DFT results

We ran PBEsol+DMFT on WMo2Si6 [C222] and found that its theoretical band-gap energy is 0.00 eV. When Sn2S2SeTe [P3m1] (cell parameters taken from Zr2S2SeTe) is calculated with LDA+SOC, the theoretical band-gap energy is 0.00 eV. When CoPt4Ni [P4/mmm] (uniaxial strain ε = +1.5% along [100]) is calculated with HSE, the theoretical band-gap energy is 0.00 eV. We ran GGA-PBEsol on NiGaO3 [P6_3/mmc] (+0.5% (11-20) biaxial strain) and found that its theoretical band-gap energy is 0.00 eV. When Pb2AlNbO6 [Fm-3m] is calculated with WC, the theoretical band-gap energy is 2.51 eV. When Al4SiC4 [P6_3mc] (-0.75% (0001) biaxial strain) is calculated with DD-PBE0, the theoretical band-gap energy is 1.94 eV. Experiment gives unstrained Al4SiC4 (hexagonal wurtzite-type Al4SiC4, P63mc) a band gap of 2.5 eV (phase modulated spectroscopic ellipsometry). When MgYGaO4 [Imma] (on the lattice of MgScGaO4) is calculated with LDA, the theoretical band-gap energy is 2.95 eV. When SrNi2Si2 [I4/mmm] is calculated with HSE, the theoretical band-gap energy is 0.00 eV. We ran r²SCAN on ferric arsenate [I4_1md] (remark: doubtful: the cell isn't fully relaxed) and found that its theoretical band-gap energy is 0.00 eV. We ran GGA-PBEsol on TaRh2 [Cmmm] (+1.6% biaxial strain in the (001) plane) and found that its theoretical band-gap energy is 0.00 eV. We ran evGW0@r2SCAN on Li2TlGaSe4 [I-4] and found that its theoretical band-gap energy is 2.65 eV. We ran HSE on wolframite-type magnesium molybdate [P2/c] and found that its theoretical band-gap energy is 3.95 eV. Experiment gives MgMoO4 (C2/m) a band gap of 4.97 eV (single crystal, optical absorption edge). When Si2S3 [R-3m] is calculated with rVV10, the theoretical band-gap energy is 0.00 eV. We ran HSE on CsAlTe2 [C2] and found that its theoretical band-gap energy is 2.97 eV. We ran HSE on CaMgPH [R-3m] (+1% biaxial strain in the (11-20) plane) and found that its theoretical band-gap energy is 2.07 eV. We ran HSE06+D3(BJ) on AlGaSnI6 [R3] and found that its theoretical band-gap energy is 2.77 eV.